Computed values

formula & symmetry & theory & remark & theoretical band gap E_g [eV] & measured \\
\hline
Sc2ZrAu4Zn2 & Amm2 & r2SCAN & - & 0.00 & - \\
Na3PdH5 & P4/mbm & r2SCAN & - & 2.78 & - \\
Ni2Mn3Ti(PO4)6 & P1 & HSE06 & - & 2.12 & - \\
Ba2Pd4GeBi3 & P-4m2 & r2SCAN+rVV10 & - & 0.00 & - \\
Fr2MoBr6 & Fm-3m & HSE06 & - & 1.28 & - \\
BaGaAs & P3m1 & HSE06 & - & 0.47 & - \\
ScOF (scandium oxyfluoride) & Pnma & HSE06 & - & 6.92 & - \\
La4Ag3Zn & Pmm2 & r2SCAN & - & 0.00 & - \\
MgCrTeO6 & P-31c & HSE06 & - & 1.09 & - \\
VFe6Ge & P4/mmm & r2SCAN & - & 0.00 & - \\
HgInVCl6 & C2 & HSE06 & - & 1.34 & - \\
LaFe2Al & R3m & r2SCAN & - & 0.00 & - \\
Ti5Fe4Au & P4/mmm & r2SCAN & - & 0.00 & - \\
C16H18Se2 & P-1 & HSE06 & - & 3.67 & - \\
NbIrS4 & Pmn2_1 & HSE06 & - & 0.87 & - \\
C12H10CdN2O8 & P2/c & HSE06 & - & 3.53 & - \\
AgCr2Se4 & Fd-3m & HSE06 & - & 0.00 & - \\
Rb4Ac3PuO8 & R-3m & HSE06 & - & 2.18 & - \\
MgIn6Bi2 & C2/c & r2SCAN+rVV10 & - & 0.00 & - \\
CeAmCl6 & P-6 & HSE06 & - & 2.27 & - \\
Cd2Mn3O8 & C2/m & HSE06 & - & 3.01 & - \\
α-PtO2 & P-3m1 & GW (G0W0 from r2SCAN) & - & 2.75 & PtO2 (P-3m1): band gap = 1.3 eV (film, optical) \\
Cs2NaAsS4 & C2/m & HSE06 & - & 3.10 & - \\
C22H26Br2N2O2 & P-1 & HSE06 & - & 3.65 & - \\
CsCuMgS2 & Cmme & HSE06 & - & 3.28 & - \\
La3GaBr3 & Pm-3m & r2SCAN+rVV10 & - & 0.00 & - \\
PrAcS3 & Pnma & HSE06 & 4f levels left out & 1.87 & - \\
Rb2CaThO4 & P2/m & HSE06 & - & 4.59 & - \\
HoSbO4 & P2_1/c & HSE06 & 4f levels left out & 4.31 & - \\
Na3Pu3TeS8 & R-3m & r2SCAN & - & 0.78 & - \\
TlPdF6 & P-1 & r2SCAN & - & 0.84 & - \\
BaAlF6 & R-3m & HSE06 & - & 0.00 & - \\